{"formula": "HfZrBa2O6", "sg": "P4/mmm, tetragonal", "xc": "PBEsol", "volume [Å³/atom]": 14.5}
{"formula": "ZrSSe", "sg": "P3m1, trigonal", "case": "under uniaxial strain of +2.4% in the [11-20] direction", "xc": "optB88-vdW", "volume [Å³/atom]": 24.6}
{"formula": "orthorhombic perovskite calcium hafnium oxide", "case": "biaxial ε_∥ = +1%, (100) plane", "xc": "LDA", "volume [Å³/atom]": 12.3}
{"formula": "mercury(II) sulfate (HgSO4)", "sg": "F-43m, cubic", "xc": "PBE", "volume [Å³/atom]": 25.8, "experimental value": "HgSO4 (Pmn21): volume = 12.65 Å³/atom (diffraction)"}
{"formula": "Mg2BaP2", "sg": "P-3m1, trigonal", "xc": "PBE", "volume [Å³/atom]": 25.4}
{"formula": "fluorite-type lanthanum dihydride", "sg": "Fm-3m, cubic", "case": "under uniaxial strain of -0.75% in the [001] direction", "xc": "PBE", "volume [Å³/atom]": 15.1, "experimental value": "unstrained LaH2 (Fm-3m): volume = 15.09 Å³/atom (diffraction)"}
{"formula": "Pb2ZrTiO6", "sg": "P4mm", "xc": "PBE", "volume [Å³/atom]": 14.3}
{"formula": "GeSi2N4", "sg": "Pm, monoclinic", "case": "biaxial ε_∥ = -0.75%, (010) plane", "xc": "PET-OMAD-S (machine-learned potential)", "volume [Å³/atom]": 11.0}